According to PBEsol, TiSiC₂ [P3m1, trigonal] has a computed smallest direct gap of 0.797 eV. According to PBEsol, GaSiGe₂ [P2, monoclinic] has a density of states within about 0.2 eV of the Fermi level of 0.354 states/eV per atom and a mean Fermi velocity of 10.69 10⁵ m/s. At the LDA level, Ti2MnCo [P4/mmm] shows a formation energy of -0.5 eV/atom. According to PBE, RbH₂PO₄ [P2₁/m, monoclinic] has an energy relative to the P21/c structure of 6.89 meV/atom. At the PBEsol level, Cr₄InAgSe₈ [F-43m, cubic] (-0.75% biaxial strain in the (111) plane) shows a lattice constant a of 10.61 Å, a density of 5.906 g/cm³, a mean distance to the nearest neighbour of 2.505 Å, a shortest distance from Ag to its first shell of neighbours of 2.548 Å, a longest distance from Ag to its first shell of neighbours of 2.549 Å and a strain normal to the (111) plane of 0.700 %. According to vdW-DF-cx, Pt₃CoGeSi₃ [Pm, monoclinic] has a formation energy of -0.6 eV/atom. According to HSE06@PBE, HfZr3Se8 [P-4m2] has a computed band gap of 1.3 eV. According to PBE, YBi2 [Cmce] has a density of states within about 0.4 eV of the Fermi level of 0.399 states/eV per atom. According to r²SCAN+D3(BJ), Tl₈TeS₃Se₄ [P3m1, trigonal] has a volume of 31 Å³/atom. At the GW (G0W0@PBEsol) level, CdI2-type HfS₂ shows a computed smallest direct gap of 2.696 eV. At the r2SCAN level, ordered In₀.₇₅Ga₀.₂₅Se [Cmmm, orthorhombic] (+3% uniaxial strain along [001], other dimensions held) shows a mean distance to the nearest neighbour of 2.884 Å, a shortest distance from Ga to its first shell of neighbours of 2.984 Å and a longest distance from Ga to its first shell of neighbours of 3.005 Å. According to r2SCAN, HfZrO4 [I-4m2] has a volume of 14 Å³/atom. According to PBE+D3(BJ), CdPbO2 [P21/m] has a hole mass (harmonic mean over directions) of 0.847 m_e. According to HSE06@PBE, ZrNF [F-43m, cubic] (-1% uniaxial strain along [001]) has a computed band gap of 4.9 eV. According to HSE06@PBE, Zn₃CdS₃Se [R3m, rhombohedral] (+2% biaxial strain in the (0001) plane) has a computed band gap of 2.3 eV. At the PBE level, ordered Cd₀.₅Zn₀.₅S [P-4m2, tetragonal] (remark: doubtful: it includes the strain energy of another functional's geometry) shows an energy relative to the R3m structure of -14.59 meV/atom. At the GFN1-xTB (tight binding) level, GeSi₂N₄ [Imma, orthorhombic] (-1.6% biaxial strain in the (001) plane) shows a volume of 9 Å³/atom. At the PBE0 level, ordered Hg₀.₅Cd₀.₅Se [P3m1, trigonal] (+4.5% shear strain between [1-100] and [0001]) shows a computed smallest direct gap of 1.020 eV. According to LDA, a 2D slab of GaSe (+1% biaxial strain in its plane) has an energy relative to the unstrained cell of 1.775 meV/atom and a mean in-plane stress, positive in tension of 0.921 N/m. At the r²SCAN+D3(BJ) level, ZnPbSSe [P3m1, trigonal] shows an electron effective mass of 0.14 m_e. According to rSCAN, TiRuPt2Si8 [P2/m] (at 4 GPa) has a density of states within about 0.4 eV of the Fermi level of 0.333 states/eV per atom. According to HSE06, TiSi₃O₈ [C2/m, monoclinic] has a computed band gap of 3.5 eV. At the rev-vdW-DF2 level, SnPb2CGe2 [P3m1] shows a density of states within about 0.2 eV of the Fermi level of 0.405 states/eV per atom. According to MACE-MPA-0 (machine-learned potential), Re₄As₆S₃ [R3m, rhombohedral] (-1% uniaxial strain along [11-20]) has an energy relative to the unstrained cell of 0.776 meV/atom and a uniaxial stress, positive in tension of -1.290 GPa. According to PBEsol, B₄Sb₃P [P-43m, cubic] has a density of 5.659 g/cm³, a mean distance to the nearest neighbour of 2.106 Å, a lattice constant a of 5.052 Å and a mean distance from the B site to its 4 nearest neighbours of 2.192 Å. According to MACE-MPA-0 (machine-learned potential), GaP [R-3m, rhombohedral] (at 4 GPa) has a volume of 20 Å³/atom. Experimentally, GaP (F-43m) at ambient pressure has a volume of 20.24 Å³/atom (diffraction). According to PBE, BaTaO3 [Pm-3m] (-1.5% biaxial strain in the (111) plane) has a computed band gap of 0.0 eV. At the PBE level, CsLuMn2O6 [P-6m2] shows a lattice constant a of 5.579 Å, a lattice constant c of 4.868 Å, a density of 6.501 g/cm³, a mean distance to the nearest neighbour of 2.089 Å, a shortest distance from O to its first shell of neighbours of 1.908 Å and a longest distance from O to its first shell of neighbours of 1.922 Å. At the MACE-MPA-0+D3(BJ) (machine-learned potential) level, Sb₂Te₃ [R-3m, rhombohedral] (-3% biaxial strain in the (0001) plane) shows a volume of 31 Å³/atom. When unstrained Sb2Te3 (R-3m) is measured, the volume is 31.97 Å³/atom (302 K, diffraction). At the PBEsol level, perovskite MgGeO₃ (+1.5% uniaxial strain along [001]) shows a lattice constant a of 5.126 Å, a lattice constant b of 7.226 Å, a lattice constant c of 5.037 Å, a density of 5.160 g/cm³, a mean distance to the nearest neighbour of 1.929 Å and a shortest distance from Ge to its first shell of neighbours of 1.889 Å. In experiments on unstrained MgGeO3 (ilmenite, R-3), the density is 4.97 g/cm³. According to PBEsol, MnFePt3Ni3 [P-4m2] (remark: doubtful) has a spin polarisation near the Fermi level of -21.99 %. At the PBEsol level, CrLa₂CaO₆ [R-3, rhombohedral] shows a formation energy of -2.9 eV/atom.